First-principles data

With LDA, we obtain for Sb3Te4 (space group P63/m) (remark: doubtful: it relaxed to a cell whose proportions differ from the given one's by over 8%) a volume per atom of 30.7 A^3/atom. With r2SCAN+D3(BJ), we obtain for C10H10Cl2HgN6O2 (space group P-1) (at 4.5 GPa) (remark: without LO-TO splitting) a highest optical phonon frequency at Γ of 3523 cm^-1. Calculations on HfCuIn (space group P-62m) with r2SCAN yield a crystal density of 10.99 g/cc, a mean NN distance of 2.678 Å, a unit cell dimension a of 6.806 Å, a cell length c of 4.032 Å and an average In-site bond length (12 nearest neighbors) of 2.943 Å. With PBEsol, we obtain for Cu6Fe2SnS8 (space group P-4m2) (+3% equibiaxial strain in (001), other strain components zero) (remark: not the ground state) a theoretical band gap of 0.00 eV. Calculations on Cs5AuO2Te (space group P4/mmm) with HSE06 yield a unit cell dimension a of 6.001 Å, a cell length c of 9.850 Å, a crystal density of 4.780 g/cc, a mean NN distance of 2.776 Å, a shortest Te nearest-neighbour distance of 3.989 Å and a maximum distance from Te to its first-shell neighbors of 4.243 Å. With EAM (force field), we obtain for Ti4PtAl5 (space group P4/mmm) (remark: doubtful: it relaxed to a cell whose proportions differ from the given one's by over 8%) a frequency of the lowest Γ-point optical mode (negative values denote imaginary frequencies) of 35.26 cm^-1. With HSE06, we obtain for Mg2ZnSe2Te (space group I-4m2) (+1.12% [100]/[001] shear strain) a mean NN distance of 2.573 Å, a shortest Te nearest-neighbour distance of 2.743 Å and a maximum distance from Te to its first-shell neighbors of 2.751 Å. With r2SCAN+D3(BJ), we obtain for C6H11NO2 (space group Pna21) (at 6 GPa) a maximum distance from O to its first-shell neighbors of 1.259 Å and a relative volume change of -14.97 %. Calculations on In3S4 (space group Fd-3m) ((001)-plane biaxial strain: -1%) with SevenNet-0 (machine-learned potential) yield a volume per atom of 25.2 A^3/atom. Experimentally, unstrained In3S4 (Fd-3m) has a volume of 22.02 Å³/atom (diffraction). With LDA, we obtain for Hf2Cu6C (space group Fm-3m) (remark: doubtful: it includes the strain energy of another functional's geometry) a formation enthalpy of 0.30 eV per atom. Calculations on Zr2Ta2NbRu (space group C2/m) with WC yield a density of states within about 0.2 eV of the Fermi energy of 0.823 states/eV per atom. With MACE-MPA-0 (machine-learned potential), we obtain for Mn5In2Al (space group I4/mmm) (remark: doubtful: it relaxed to a cell whose proportions differ from the given one's by over 8%) a G_H of 51.01 GPa, a Hill-averaged Young's modulus of 131.4 GPa, an elastic constant C11 of 173.4 GPa, an elastic constant C12 of 42.05 GPa, an elastic constant C13 of 92.31 GPa and an elastic constant C33 of 131.7 GPa. With r2SCAN, we obtain for Y2Pt4ZnPb3 (space group P-4m2) a reflectance at 589 nm of 57.47 %, a 589 nm refractive index of 2.947, a 589 nm extinction coefficient of 3.483, a 193 nm refractive index of 1.470 and a 193 nm extinction coefficient of 1.986. With LDA, we obtain for ScPtCuIn (space group F-43m) a density of states within about 0.2 eV of the Fermi energy of 0.517 states/eV per atom and an average Fermi velocity of 5.581 10⁵ m/s. Calculations on ordered Hf0.25Zr0.75CoNiIn (space group P-43m) with HSE06 yield a magnetization M of 0.50 μB per atom. Calculations on Ba2AgCd4Al3 (space group P-4m2) (cell parameters taken from Ba2AgIn4Al3) with PBEsol yield a theoretical band gap of 0.00 eV.